Computed values

zinc-blende InBi, (1 1 0) surface plane by r2SCAN+rVV10 => E_vac − EF 4.26 eV
Nd2Co5B4 [Fmmm] by r2SCAN => formation enthalpy -0.38 eV per atom
NiPd2Te2 [Ibam], (0 1 0) surface plane, no spin by r2SCAN+rVV10 => E_surf 0.42 J m⁻²
Th3Pd2Al7 [R-3m] by r2SCAN => cell volume per atom 19.8 Å3/atom
sinoite (Si2ON2) by HSE06 => computed energy gap 6.57 eV
BaMg3Hg2 [C2/m] by r2SCAN => computed energy gap 0.00 eV
V3MoO6 [R3], element: V by PBEsol+U+V => average Hubbard interaction ⟨U⟩ by the linear-response (LR) method 6.03 eV, average metal–ligand intersite Hubbard V from linear response 1.09 eV, d character of the VBM (PBEsol+U+V) 61 %
C15b Laves phase MgCu4Sn by r2SCAN, for the best-conducting or the mean polarisation (remark: above a zero of ε1 at 0.58 eV that is too damped to count) => lowest plasmon energy ħω_p (highest-conductivity or averaged polarization) 13.33 eV
crednerite (CuMnO2) by harmonic phonons (r2SCAN, with PBEsol+U's Born charges) => lowest zone-center optical phonon frequency from r2SCAN (imaginary modes shown as negative) 124 cm⁻¹, highest zone-centre mode frequency from r²SCAN, neglecting LO–TO splitting 683 cm⁻¹, DFT (r2SCAN) frequency of the lowest-lying period-doubling lattice mode (imaginary taken as negative) 43 cm⁻¹, softest unstable phonon frequency calculated with the r2SCAN functional (negative, or 0 if there is none) 0 cm⁻¹, max. phonon freq. (r2SCAN) 719 cm⁻¹, mode-averaged phonon frequency ω_avg from the r2SCAN meta-GGA 337 cm⁻¹; vs measured: highest zone-centre phonon = 679 cm⁻¹ (powder, Raman scattering at room temperature)
V6O11 [P-1] by r2SCAN+U => crystallographic density Dx 4.65 g/cm3, decomposition energy ΔEd (compound minus competing phases) 0 meV per atom
MgZn2S3 [Cmc21] by r2SCAN+rVV10 => crystallographic density Dx 3.41 g/cm3, decomposition energy ΔEd (compound minus competing phases) 28 meV per atom, cohesive energy (E_coh) 3.59 eV per atom
RbAu4In6 [P-6m2] by the Boltzmann equation for a metal (r2SCAN, scaled by Ziman's formula, with PBEsol's spin-orbit correction) => Ziman resistivity ρe-ph at T = 77 K (r²SCAN plus SOC correction, if any) 4.48 μΩ cm
MnTa3Se8 [P-3m1] by r2SCAN+rVV10 => cell volume per atom 22.6 Å3/atom
LaYIn6 [P4/mmm] by r2SCAN => formation enthalpy -0.56 eV per atom
olivine Cd2GeO4, (3 0 1) surface plane by r2SCAN+rVV10 => E_surf 1.04 J m⁻²
Nb6RhAu [Pm-3] by r2SCAN => K0 203 GPa
TeSeCl [C2/m] by HSE06 => computed energy gap 0.00 eV
Te3SeO8 [P-1], wavelength: 532 by HSE06 with independent particles, at long wavelengths => independent-particle refractive index n(λ → ∞) from the HSE06 band structure 2.11, zero-frequency IPA birefringence from the HSE06 band structure 0.067
NiAs-type PtSn, (11-20) surface plane by r2SCAN => E_surf 1.16 J m⁻²
YPO4 [P6422] by r2SCAN => crystallographic density Dx 3.59 g/cm3, decomposition energy ΔEd (compound minus competing phases) 48 meV per atom, cohesive energy (E_coh) 6.38 eV per atom; vs measured: YPO4 (xenotime, I41/amd): density = 4.277 g/cm³ (X-ray density)
Ti2SbP [P63/mmc] by PBEsol => shear modulus 77 GPa, tensile modulus 192 GPa
Zr2BSb [P63/mmc] by r2SCAN => shear modulus 65 GPa, tensile modulus 165 GPa
La3SnS6 [Cmc21], (1 1 0) surface plane by r2SCAN+rVV10 => E_surf 0.68 J m⁻²
Zr5Cu6 [Cmmm] by r2SCAN => formation enthalpy -0.12 eV per atom